{"compound": "CaMg2As2", "space_group": "P-3m1", "system": "at 2 GPa", "method": "GGA-PBEsol", "lowest optical phonon at the zone centre (negative if imaginary) [cm⁻¹]": 115.4, "mean electronic relative permittivity": 9.134, "mean lattice thermal conductivity at 300 K [W/(m K)]": 7.075, "lattice thermal conductivity across the c axis at 300 K [W/(m K)]": 7.237, "lattice thermal conductivity along the c axis at 300 K [W/(m K)]": 6.752, "mean lattice thermal conductivity at 300 K with a single isotope of each element [W/(m K)]": 7.157}
{"compound": "InAl2P2As", "space_group": "I-4m2", "system": "biaxially strained by -1.5% in the (001) plane", "method": "PET-OMAD-S (machine-learned potential)", "energy relative to the unstrained cell [meV/atom]": 3.190, "mean in-plane stress, positive in tension [GPa]": -1.513}
{"compound": "wurtzite AlN", "space_group": "P63mc", "system": "uniaxial [1-100] strain of +1.5%", "method": "GGA-PBEsol", "mean electron mass [electron masses]": 0.29}
{"compound": "Rh2AlZn", "space_group": "P4/mmm", "method": "GGA-PBEsol", "calculated band gap [eV]": 0.0}
{"compound": "cubic CdTe", "method": "Stillinger-Weber (force field)", "volume [Å³ per atom]": 34, "measured": "volume = 34.01 Å³/atom (diffraction)"}
{"compound": "AlBN2", "space_group": "P-4m2", "system": "biaxially strained by +4.5% in the (001) plane", "method": "WC", "calculated smallest direct gap [eV]": 2.685}
{"compound": "Cu", "space_group": "Fm-3m", "system": "+0.75% biaxial strain in the (001) plane", "method": "GGA-PBE", "resistivity times mean free path, ρλ (in the basal plane) [10⁻¹⁶ Ω m²]": 6.772, "resistivity times mean free path, ρλ (along c) [10⁻¹⁶ Ω m²]": 6.824, "energy relative to the unstrained cell [meV/atom]": 0.233, "mean in-plane stress, positive in tension [GPa]": 0.602}
{"compound": "B2AsSb", "space_group": "R3m", "system": "uniaxial [0001] strain of +0.75%", "method": "GGA-PBEsol", "mean transverse strain [%]": -0.091}
{"compound": "AuCu3-type ScIn3", "space_group": "Pm-3m", "method": "LDA", "calculated band gap [eV]": 0.0}
{"compound": "hcp Sc", "space_group": "P63/mmc", "system": "at 1.5 GPa", "method": "GGA-PBEsol", "resistivity at 300 K [μΩ cm]": 41, "measured": "Sc (P63/mmc) at ambient pressure: resistivity = 56 μΩ cm (290 to 300 K)"}
{"compound": "RuRhAgCu", "space_group": "F-43m", "method": "GGA-PBEsol", "energy of formation [eV per atom]": 0.6}
{"compound": "ordered RbI0.75Br0.25", "space_group": "Pm-3m", "method": "optB88-vdW", "volume [Å³ per atom]": 48}
{"compound": "BeCdZnTe3", "space_group": "P3m1", "method": "PET-OMAD-S (machine-learned potential)", "energy of formation [eV per atom]": -0.3}
{"compound": "MoSi2-type Hf2Cu", "space_group": "I4/mmm", "method": "PET-OMAD-S (machine-learned potential)", "remark": "without LO-TO splitting", "top optical phonon [cm⁻¹]": 155}
{"compound": "B2 IrAl", "space_group": "Pm-3m", "system": "-1.5% biaxial strain in the (001) plane", "method": "GGA-PBEsol", "density of states within about 0.2 eV of the Fermi level [states/eV per atom]": 0.296, "Drude plasma energy (mean over directions) [eV]": 4.634, "Drude plasma energy (in the basal plane) [eV]": 4.403, "Drude plasma energy (along c) [eV]": 5.063, "resistivity times mean free path, ρλ (mean over directions) [10⁻¹⁶ Ω m²]": 17.52, "resistivity times mean free path, ρλ (in the basal plane) [10⁻¹⁶ Ω m²]": 25.48}
{"compound": "beta-Li3Sb", "system": "+3.6% shear deformation between [001] and [110]", "method": "GW (G₀W₀@LDA)", "calculated smallest direct gap [eV]": 2.942, "measured": "Li3Sb (Fm-3m): smallest direct gap = 3.1 eV (film, optical)"}